Computed values

With GGA-PBE, we obtain for a 2D form of HfSTe (both in-plane lattice constants changed by +0.5%) a min. optical phonon freq. at Γ (imag. as negative) of 85.62 cm⁻¹.
With GGA-PBEsol, we obtain for Au2P3 [C2/m] (-1.6% uniaxial strain along [010]) a mean atomic volume of 18.7 A^3/atom. In experiments on unstrained Au2P3 (C2/m), the volume is 18.77 Å³/atom (diffraction).
Calculations on Cd3ZnO4 [Cm] with LDA yield an average nearest-neighbor distance at the 4-coordinate O site of 2.118 Å.
Calculations on In3V3N8 [Pm] (+3.6% biaxial strain in the (001) plane, other dimensions held) with GGA-PBE yield an average nearest-neighbour interatomic distance of 1.909 Å, a shortest N–neighbor distance in the first coordination shell of 1.728 Å and a largest N–ligand distance in the first coordination shell of 2.377 Å.
Calculations on ordered AgGa0.5Al0.5O2 [No. 7] with SevenNet-0 (machine-learned potential) yield an arithmetic mean of the Voigt and Reuss shear moduli of 19.23 GPa and an aggregate Young's modulus Y (VRH) of 54.26 GPa.
With SevenNet-0 (machine-learned potential), we obtain for Sn3Se2Te [No. 164] (-1.5% equibiaxial strain in (0001)) a mean atomic volume of 29.0 A^3/atom.
With SevenNet-l3i5+D3(BJ) (machine-learned potential), we obtain for paraelectric SbSI [No. 62] (ε_[010] = +1.2%, uniaxial) an elastic strain energy of 0.556 meV/atom and a uniaxial stress (+ tensile, − compressive) of 0.512 GPa.
With r²SCAN, we obtain for CdSc2O4 [Fd-3m] (remark: doubtful: it includes the strain energy of another functional's geometry) a formation enthalpy of -3.14 eV atom⁻¹.
Calculations on ordered Si0.5Ge0.5 [No. 194] with RPBE yield a Fermi velocity averaged over the Fermi surface of 11.72 10⁵ m/s and a total-energy difference E − E_P-6m2 of 345.2 meV/atom.
With PBE+D3(BJ), we obtain for ZnSnN2 (zinc tin nitride) [No. 160] (+2.25% equibiaxial strain in (11-20)) an elastic strain energy of 10.51 meV/atom and a mean in-plane stress σ∥ (positive = tensile) of 5.253 GPa.
With GGA-PBEsol, we obtain for Cs2AuTlI6 (cesium gold thallium iodide) [No. 123] an average DOS within approximately ±0.2 eV of the Fermi level of 0.316 states/eV per atom.
With PBE+D3(BJ), we obtain for V2Sn3S8Se2 [No. 156] (-1.5% equibiaxial strain in (0001)) a lattice parameter a of 3.504 Å, a cell length c of 28.83 Å, a theoretical density of 4.726 g/cm^3, an average nearest-neighbour interatomic distance of 2.505 Å, a shortest Sn–neighbor distance in the first coordination shell of 2.536 Å and a largest Sn–ligand distance in the first coordination shell of 2.657 Å.
With GGA-PBEsol, we obtain for the V-Pd-Al-Bi compound V4Pd2AlBi [No. 8] an average nearest-neighbor distance at the 12-coordinate V site of 2.803 Å.
With PBE0@PBE, we obtain for Tl2SnCl6 (thallium tin chloride) [No. 225] (using the K2SnCl6 cell parameters) a calculated bandgap of 4.40 eV.
With PET-MAD-S 1.6 (machine-learned potential), we obtain for the Co-Ag-Zn compound CoAgZn2 [No. 123] (-0.5% equibiaxial strain in (001)) a min. optical phonon freq. at Γ (imag. as negative) of 90.18 cm⁻¹.
With vdW-DF-C09, we obtain for ordered In0.25Ga0.75Sb [No. 160] a calculated bandgap of 0.00 eV. Experimentally, In0.25Ga0.75Sb (alloy, F-43m) has a band gap of 0.5 eV (polycrystal, 300 K, electrical and optical).